- Ba3SrCo2O6 in Cc: PBE+U unit cell dimension a 5.826 Å, b 11.40 Å, unit-cell parameter c 12.45 Å, lattice parameter β (conventional cell) 93.80 °
- ordered W0.125Mo0.875N in P2/m: SevenNet-0 (machine-learned potential) lowest optical phonon frequency at Γ (imaginary shown as negative) -100.5 cm^-1
- TiAl2PbO6 in P4/mmm: GGA-PBE average volume per atom 10 Å³/atom
- TiSiC2 in R3m, biaxially strained by +1% in the (0001) plane: GGA-PBEsol lowest optical phonon frequency at Γ (imaginary shown as negative) 170.2 cm^-1, direction-averaged optical dielectric constant 13.18, long-wavelength refractive index n_∞ averaged over polarisation directions 3.630
- ordered Sn0.5Ge0.5ScSbS4 in C222, biaxially strained by +3% in the (001) plane: PET-OMat-S (machine-learned potential) average volume per atom 24 Å³/atom
- Fe2CoZn7O10 in P1: r2SCAN meta-GGA max. atomic spin moment m_s 3.730 μ_B
- Ir2MoZrSi2 in Pmc2_1, under an applied pressure of 8 GPa: revTPSS density of states within about 0.4 eV of the Fermi energy 0.467 states/eV per atom
- Nb4TaN5 in R-3m: PET-OMat-S (machine-learned potential) (remark: without LO-TO splitting) maximum zone-center phonon frequency (no LO-TO splitting) 520 cm^-1
- Al8Cu4La in I4/mmm: rSCAN density of states within about 0.4 eV of the Fermi energy 0.258 states/eV per atom
- zinc-blende ZnS in F-43m: PBE0@PBE calculated band gap 4.1 eV [lab value: band gap 3.6 eV (β, 0 K)]
- VWO4 in Cmmm: GGA-PBE magnetic moment 0.4 μB per atom
- Pb3PtCo2Hf3 in P-6: GGA-PBE formation enthalpy -0.2 eV per atom
- Ir3RuO8 in R-3, biaxially strained by -2.4% in the (0001) plane: GGA-PBE (0001) out-of-plane strain 1.749 %
- Hf3NbC2N2 in Cm, -4.5% uniaxial strain along [001]: GGA-PBE density of states within about 0.2 eV of the Fermi energy 0.287 states/eV per atom, strain energy E_s 33.28 meV/atom, uniaxial tensile stress (negative in compression) -20.14 GPa
- AlGa2N3 in P3m1, under uniaxial strain of -1.5% in the [11-20] direction: GW (G0W0@PBEsol) calculated band gap 3.8 eV [lab value: AlGa2N3 (alloy, P63mc): band gap 4.09 eV (film, photoluminescence peak)]
- Ti2MgO4 in I4/mmm: GGA-PBEsol density of states within about 0.2 eV of the Fermi energy 0.556 states/eV per atom, spin polarisation in the vicinity of the Fermi level 95.03 %, max. atomic spin moment m_s 0.971 μ_B